Crystal  Symmetry  observed  Theory  Result
BaMnVF6  R3, rhombohedral  -  PBE  theoretical density 4.11 g/cm^3; decomposition energy ΔE_d (compound minus competing phases) 123 meV/atom; atomisation energy per atom 4.88 eV atom⁻¹
BaSi2As2  P4_2mc, tetragonal  -  r2SCAN+rVV10  theoretical density 4.57 g/cm^3; decomposition energy ΔE_d (compound minus competing phases) 1 meV/atom; atomisation energy per atom 4.26 eV atom⁻¹
CoIrB2  Pmc21  -  r2SCAN  B_0 323 GPa
TaZnCN  P6_3mc, hexagonal  -  r2SCAN+rVV10  cell volume per atom 11.5 Å³ per atom
CsK2Ag3P2  R-3m  -  HSE06  calculated minimum direct energy gap 1.72 eV
Cs2PtBrCl3  Amm2, orthorhombic  -  r2SCAN  calculated band gap E_g 2.27 eV
K2Cu2ZnO4  I4/mmm, tetragonal  -  r2SCAN  magnetic moment per atom 0.00 μ_B/atom
Ni6As  R-3, rhombohedral  -  PBE  B_0 185 GPa
Li2PdS2  Cmc2_1, orthorhombic  -  HSE06  calculated band gap E_g 1.73 eV
BaAg2Sn2  I4/mmm, tetragonal  -  PBE  ΔH_f -0.41 eV atom⁻¹
MnF4  I-42m, tetragonal  -  r2SCAN+U  calculated band gap E_g 2.70 eV
Ti5CuAs3  P63/mcm  -  r2SCAN  ΔH_f -0.83 eV atom⁻¹
SmZnSi  P6_3/mmc, hexagonal  -  the Hubbard-I limit (on PBEsol, with multiplets scaled to measurement)  unoccupied 4f level position (E_F = 0) 1.25 eV; lanthanide valence in the Hubbard-I approximation 3
Rb2MnTiCl6  Cm, monoclinic  -  r2SCAN+U+rVV10  theoretical density 3.06 g/cm^3
BaCaSn  Pnma  -  PBE  magnetic moment per atom 0.00 μ_B/atom
CsGeBr2F  Cm, monoclinic  -  r2SCAN  theoretical density 3.85 g/cm^3; decomposition energy ΔE_d (compound minus competing phases) 54 meV/atom; atomisation energy per atom 3.30 eV atom⁻¹
YPdB4  Cmmm, orthorhombic  -  PBE  magnetic moment per atom 0.00 μ_B/atom
β-LiAsSe2  -  volume = 21.74 Å³/atom (100 K, diffraction)  PBE  cell volume per atom 22.6 Å³ per atom
Fe11Al5O24  P1  -  r2SCAN  calculated minimum direct energy gap 1.18 eV
LiF  P-6m2, hexagonal  LiF (Fm-3m): density = 2.64 g/cm³ (single crystal, 295.4 K), cohesive energy = 4.35 eV per atom (single crystal)  r2SCAN  theoretical density 2.71 g/cm^3; decomposition energy ΔE_d (compound minus competing phases) 19 meV/atom; atomisation energy per atom 4.38 eV atom⁻¹
ordered Cs0.5Na0.5F  Pna2_1, orthorhombic  -  r2SCAN  theoretical density 3.48 g/cm^3; decomposition energy ΔE_d (compound minus competing phases) 100 meV/atom; atomisation energy per atom 3.68 eV atom⁻¹
TlBrF2  C2/m, monoclinic  -  optB86b-vdW  ΔH_f -1.37 eV atom⁻¹
Ac2MnReO6  Fm-3m  -  r2SCAN+U  magnetic moment per atom 0.20 μ_B/atom
YAgS2  P2_12_12_1, orthorhombic  -  r2SCAN  ΔH_f -1.56 eV atom⁻¹
double perovskite Sr2CuTeO6  -  -  r2SCAN  theoretical density 6.12 g/cm^3; decomposition energy ΔE_d (compound minus competing phases) -5 meV/atom; atomisation energy per atom 4.71 eV atom⁻¹
OsSbP  P2_1/c, monoclinic  -  HSE06  calculated minimum direct energy gap 1.23 eV
Fe3Ti2O8  C2/m  -  r2SCAN  cell volume per atom 11.1 Å³ per atom
CrVO4-type InPO4  Cmcm, orthorhombic  density = 4.9 g/cm³  r2SCAN  theoretical density 4.78 g/cm^3; decomposition energy ΔE_d (compound minus competing phases) -60 meV/atom; atomisation energy per atom 5.11 eV atom⁻¹
Na4WO5  I4, tetragonal  -  PBE  magnetic moment per atom 0.00 μ_B/atom
Bi(HSeO3)(SeO3)  Cmc2_1, orthorhombic  -  HSE06  calculated band gap E_g 5.12 eV
CsSr2ReO6  P2_1/m, monoclinic  -  HSE06  calculated minimum direct energy gap 3.19 eV
RbVCl3  P6_3/mmc, hexagonal  ordered moment = 2.3 μB (for V, extrapolated to 0 K)  r2SCAN+U+rVV10  maximum local magnetic moment 2.43 μ_B; magnetization 0.00 T; ferromagnetic stabilization energy relative to the lowest competing magnetic order -127 meV per magnetic atom